Crystal & Space group & Case & Functional & Remark & Result & experiment \\
\hline
NiCuAl$_2$ & P-6m2 & - & PET-OMat-S (machine-learned potential) & - & bulk modulus B 123 GPa & - \\
InSbSTe2 & Pm & - & DFT (PBEsol) & - & formation energy per atom -0.23 eV/atom & - \\
LiBiS$_2$ & R-3m & - & PET-OMat-S (machine-learned potential) & - & formation energy per atom -0.74 eV/atom & - \\
AlTa & P3m1 & - & DFT (PBEsol) & - & formation energy per atom -0.01 eV/atom & AlTa (phase not stated): formation enthalpy -19.2 kcal/mol (298 K) \\
Hf2ZrS6 & C2/m & -4.5% biaxial strain in the (001) plane & PET-OMat-S+D3(BJ) (machine-learned potential) & - & min. optical phonon freq. at Γ (imag. as negative) 52.55 cm^-1 & - \\
Ga$_3$Ge$_2$ & P4/mbm & - & PET-OMat-S (machine-learned potential) & - & min. optical phonon freq. at Γ (imag. as negative) 39.93 cm^-1 & - \\
ordered In$_{0.5}$Ga$_{0.5}$Se & R3m & - & rVV10 & - & atomic volume 28.0 Å^3/atom & - \\
Ge$_5$OSe$_4$ & I4/mmm & - & SevenNet-l3i5 (machine-learned potential) & - & atomic volume 21.7 Å^3/atom & - \\
TaWS4 & - & sheet, +3.6% biaxial strain in its plane & DFT-LDA & - & DOS within ~0.2 eV of E$_F$ 0.363 states/eV per atom; E$_{strained}$ − E$_{unstrained}$ 39.13 meV/atom; average in-plane stress (tensile positive) 5.507 N/m & - \\
ordered Sn$_{0.25}$Si$_{0.75}$O$_2$ & Immm & - & mBJ & - & directionally averaged hole effective mass (harmonic mean) 1.605 m0 & - \\
zirconium oxide & P4$_2$/nmc & -0.75% uniaxial strain along [110] & GW (G0W0@PBE) & - & calculated smallest direct gap 5.661 eV & ZrO2 (tetragonal, P42/nmc): smallest direct gap 5.87 eV (film, nanostructure, 5 nm layers in Al2O3 nanolaminate, Al2O3 absorption subtracted, optical transmission and reflection) \\
HfIr$_2$NiSi$_4$ & Pm & - & PW91 & doubtful: it includes the strain energy of another functional's geometry & formation energy per atom -0.40 eV/atom & - \\
Mn$_5$Ga$_2$C$_3$ & R3m & - & DFT (PBE) & - & length of lattice vector a 2.895 Å; cell length c 44.12 Å & - \\
ordered AlAs$_{0.75}$Sb$_{0.25}$ & Pmm2 & -2.4% biaxial strain in the (100) plane & LAK & - & atomic volume 24.3 Å^3/atom & - \\
scandium orthotantalate & I-4m2 & - & DFT (PBEsol) & - & calculated E$_g$ 2.67 eV & - \\
ReSeTe & R3m & - & rev-vdW-DF2 & - & DOS within ~0.2 eV of E$_F$ 0.905 states/eV per atom; mean magnitude of the group velocity on the Fermi surface 2.665 10⁵ m/s & - \\
β-tungsten monoboride & Cmcm & at 10 GPa & r2SCAN meta-GGA & - & maximum distance from B to its first-shell neighbors 1.847 Å; relative volume variation -2.610 % & - \\
ordered Ge$_{0.25}$Si$_{0.75}$ & R3m & -1% biaxial strain in the (0001) plane & DFT (PBEsol) & - & atomic volume 20.4 Å^3/atom & - \\
NiSi2 & Fm-3m & - & DFT (PBEsol) & - & atomic volume 13.0 Å^3/atom & volume 13.17 Å³/atom (diffraction) \\
AlGa$_2$N$_3$ & Cc & -1.5% uniaxial strain along [100], other dimensions held & DFT (PBEsol) & - & directionally averaged hole effective mass (harmonic mean) 0.517 m0; E$_{strained}$ − E$_{unstrained}$ 3.049 meV/atom; stress along the uniaxial loading direction (positive for tension) -5.748 GPa & - \\
ordered Sc$_{0.5}$Ga$_{0.5}$BN$_2$ & P-42m & -0.8% uniaxial strain along [110] & r²SCANh & - & calculated E$_g$ 3.47 eV & - \\
PbAl2TiO6 & R32 & - & TPSS & - & electron effective mass m* 1.78 m0 & - \\
lautite (CuAsS) & - & -1% biaxial strain in the (001) plane & PET-OMAD-S (machine-learned potential) & - & E$_{strained}$ − E$_{unstrained}$ 0.985 meV/atom; mean in-plane stress σ$_∥$ (positive = tensile) -0.837 GPa & - \\
TaMoS2Se2 & P3m1 & at 3 GPa & DFT-LDA & - & DOS within ~0.2 eV of E$_F$ 0.439 states/eV per atom & - \\
ordered WVGe$_{1.5}$Si$_{2.5}$ & Pm & - & DFT (PBE) & doubtful: it includes the strain energy of another functional's geometry & formation energy per atom -0.20 eV/atom & - \\
BaPbSr$_2$Hf$_4$O$_{12}$ & I4/mmm & at 10 GPa & PBE0@PBE & - & calculated smallest direct gap 6.085 eV & - \\
MgNi$_4$O$_5$ & P4/mmm & - & r2SCAN meta-GGA & - & highest spin moment of any atom 1.680 μB & - \\
SnTaSe$_4$ & P-3m1 & - & PBE+D3(BJ) & - & formation energy per atom -0.42 eV/atom & - \\
YScAlN$_3$ & P3m1 & - & PET-OMAD-S (machine-learned potential) & - & bulk modulus B 196 GPa & - \\
Hf2ZrTiO8 & Pmm2 & - & DFT (PBEsol) & - & length of lattice vector a 3.521 Å; unit cell dimension b 3.523 Å; cell length c 10.28 Å; ρ 8.125 g/cm3; mean distance to the closest neighbouring atom 2.021 Å & - \\
silver orthothiophosphate & I-42m & - & DFT (PBE) & - & formation energy per atom -0.18 eV/atom & - \\
zinc-blende GaP & F-43m & +2% biaxial strain in the (110) plane & revPBE & - & directionally averaged hole effective mass (harmonic mean) 0.215 m0 & unstrained GaP (F-43m): hole mass 0.5 m_e (mean value) \\